[r2SCAN+D3(BJ)] monoclinic WMoS2Te2 (space group #8), ultrathin sheet, 2 layers (remark: doubtful: the gap is so narrow that the bands may be crossed or inverted): calculated smallest direct gap = 0.423 eV
[HSE06@PBE] PAsO4 (space group Pnma), sheet, 3 layers: calculated smallest direct gap = 6.030 eV
[DFT-PBEsol] Ba2PdO3 (space group Immm), (100) surface, 3.9 Å film: calculated smallest direct gap = 0.973 eV
[DFT-PBE] w-BN (space group P63mc), (10-10) surface, 13.2 Å film: calculated smallest direct gap = 4.648 eV; vs measured: BN (hexagonal (layered), P63/mmc): smallest direct gap = 6.42 eV (film, 300 K, photocurrent excitation spectroscopy)
[DFT-HSE06] AgGaTe2 (space group I-42d), (110) surface, 6.7 Å film: calculated smallest direct gap = 1.644 eV; vs measured: bulk AgGaTe2 (chalcopyrite, I-42d): band gap = 1.32 eV (298 K, direct)
[DFT-r2SCAN] orthorhombic HfZr2TiO8 (space group #65): calculated smallest direct gap = 3.009 eV
[PBE0@PBE] SrS, (001) film, about 12 Å thick, with Ba for the outermost Sr: calculated smallest direct gap = 3.919 eV
[HSE03] rhombohedral SnGe4SeTe4(11-20) surface (space group #160), 4.2 Å film: calculated smallest direct gap = 1.221 eV
[HSE06@PBE] MoSeTe (space group R3m), sheet, 3 layers: calculated smallest direct gap = 0.786 eV
[DFT-PBEsol] CuPt-ordered InGaAs2 (space group R3m), (11-20) surface, 6.3 Å film: calculated smallest direct gap = 0.720 eV; vs measured: bulk Ga0.5In0.5As (alloy, F-43m): band gap = 0.75 eV
[DFT-PBEsol] tetragonal NaMgAs(001) surface (space group #129), 21.6 Å film: calculated smallest direct gap = 0.949 eV
[DFT-HSE06] monoclinic MgCd3O4 (space group #8): calculated smallest direct gap = 1.669 eV
[HSE06@PBE] trigonal Cd2ZnS2Se (space group #156): calculated smallest direct gap = 1.920 eV
[HSEsol] BaH2 (space group Pnma), (001) surface, 11.6 Å film: calculated smallest direct gap = 3.429 eV
[DFT-HSE06] marcasite-type FeSe2(010) surface (space group #58), 14.5 Å film (remark: doubtful): calculated smallest direct gap = 1.002 eV
[DFT-r2SCAN] Ge(110) surface, 14.3 Å film, hydrogen-capped: calculated smallest direct gap = 1.185 eV